CdZn2STe2 [I-4m2], +3% uniaxial strain along [001], other dimensions held
functional: r2SCAN
remark: without LO-TO splitting
maximum zone-center phonon frequency (no LO-TO splitting): 251 cm⁻¹

CdZn7S7Se [P3m1]
functional: optB88-vdW
calculated electronic band gap: 0.91 eV

HfGeSe₄ [#88]
functional: PBEsol
near-Fermi-level density of states (DOS, window half-width ≈ 0.4 eV): 0.281 states/eV per atom

aluminum selenide (Al₂Se₃) [#9], biaxial ε_∥ = +2%, (001) plane
functional: r2SCAN
volume: 26.2 Å³ per atom
lab value: unstrained Al2Se3 (Cc): volume 24.63 Å³/atom (diffraction)

chalcopyrite silver gallium sulfide
functional: r2SCAN
cell length a: 5.756 Å
lattice parameter c: 10.39 Å
ρ_calc: 4.663 g/cm³
mean NN distance: 2.354 Å
average distance from Ga to its 4 nearest neighbors: 2.287 Å
lab value: a = 5.755 Å, density 4.7 g/cm³ (chalcopyrite, 298 K)

ZrSn2 [Fddd]
functional: LDA
near-Fermi-level density of states (DOS, window half-width ≈ 0.2 eV): 0.338 states/eV per atom

HfRb₂Br₄I₂ [#12], under uniaxial strain of -1.2% in the [010] direction
functional: HSE06
calculated minimum direct band gap: 3.866 eV

MoNb₂TiN₄ [#156]
functional: r2SCAN
K_0: 322 GPa

AgPdSrBa [#216]
functional: HISS
volume: 30.7 Å³ per atom

TlAgSe₂O₈ [#12]
functional: PBEsol
volume: 15.2 Å³ per atom

Au₂CaGeS₂Se₂ [#5]
functional: MACE-MPA-0 (machine-learned potential)
remark: without LO-TO splitting
maximum zone-center phonon frequency (no LO-TO splitting): 324 cm⁻¹

Ga₂Ti₂La [#139]
functional: r2SCAN
net spin moment: 0.47 Bohr magnetons per atom

AgK₃Br₂ [#139]
functional: r2SCAN
electron effective mass: 0.51 m0

Si2S3O [C2]
functional: HSE06
distance from sulfur to the closest atom in its first coordination shell: 2.116 Å
maximum distance from S to its first-shell neighbors: 2.140 Å

Cd2SnSiP4 [I-4]
functional: TM
calculated minimum direct band gap: 1.370 eV

TlBa₂NaI₆ [#146]
functional: LDA
calculated minimum direct band gap: 3.544 eV

AlCuRu [#69]
functional: optPBE-vdW
volume: 13.9 Å³ per atom

Al₂ScYN₄ [#12], biaxial ε_∥ = +2.4%, (010) plane
functional: PBEsol
ε_s: 40.7

Zr₂Si₃C₅ [#119]
functional: HSE06
volume: 12.5 Å³ per atom

Al₆NiCo₃Ti₂ [#107]
functional: HSE06
volume: 12.8 Å³ per atom

tantalum tetratelluride (TaTe₄) [#124]
functional: r2SCAN
lowest optical phonon frequency at Γ (imaginary shown as negative): 56.78 cm⁻¹

AlBN₂ [#115], +1.5% biaxial strain parallel to (110), zero out-of-plane strain
functional: r2SCAN
mean NN distance: 1.713 Å
distance from aluminum to the closest atom in its first coordination shell: 1.854 Å
maximum distance from Al to its first-shell neighbors: 1.854 Å

Rb3AuI2 [Immm]
functional: PET-MAD-S 1.6 (machine-learned potential)
shear modulus (VRH average): 5.72 GPa
E_VRH: 14.50 GPa
ν_H: 0.269
longitudinal wave speed c_L in a polycrystal: 2.098 km/s
transverse sound velocity v_t of the polycrystalline aggregate: 1.179 km/s
θ_D^el: 107.8 K

tantalum pentoxide (Ta₂O₅) [#65], under 6 GPa pressure
functional: HSE06+BSE
electron–hole binding energy of the lowest direct excitonic state: 0.511 eV
n_BSE(589 nm): 2.355
lab value: Ta2O5 (phase not stated) at ambient pressure: refractive index 2.24 (single crystal, at 514.5 nm)